{"formula": "Cs3LaCl6", "sg": "Fm-3m", "xc": "r2SCAN", "density [g/cm³]": 2.84, "energy above competing phases [meV/atom]": 85, "cohesive energy [eV/atom]": 3.81}
{"formula": "CaBrCl", "sg": "P21/c", "xc": "PBE", "energy of formation [eV/atom]": -2.26}
{"formula": "lithium nickel oxide", "sg": "I4_1/a, tetragonal", "experiment": "LiNiO2 (R-3m): formation enthalpy -593.2 kJ/mol, or -1.537 eV/atom (powder, 298 K, high-temperature oxide melt drop solution calorimetry)", "xc": "r2SCAN+U", "energy of formation [eV/atom]": -1.51}
{"formula": "SbSeOF7", "sg": "P1, triclinic", "xc": "r2SCAN+D4", "energy of formation [eV/atom]": -2.07}
{"formula": "Ag3Ni2F7", "sg": "C2/m, monoclinic", "xc": "r2SCAN+U", "computed band gap [eV]": 1.15}
{"formula": "Li7BiO6", "sg": "R3", "xc": "r2SCAN", "volume [Å³/atom]": 9.8}
{"formula": "Li2Mn3V2Cl12", "sg": "C2/m", "xc": "PBE", "energy of formation [eV/atom]": -1.25}
{"formula": "RbSm2CuSe4", "sg": "Cmcm, orthorhombic", "experiment": "volume 27.01 Å³/atom (diffraction)", "xc": "r2SCAN", "volume [Å³/atom]": 27.5}
{"formula": "PbF3", "sg": "R-3, rhombohedral", "xc": "PBE", "volume [Å³/atom]": 22.5}
{"formula": "Sc3BeC4", "sg": "Immm, orthorhombic", "xc": "r2SCAN", "density [g/cm³]": 3.62, "cohesive energy [eV/atom]": 6.29, "states at Fermi level [per eV per atom]": 0.29}
{"formula": "Fe4F13", "sg": "P-4m2, tetragonal", "xc": "r2SCAN+U", "volume [Å³/atom]": 16.4}
{"formula": "FeBeSi", "sg": "P4/nmm, tetragonal", "xc": "r2SCAN", "Young's modulus [GPa]": 365}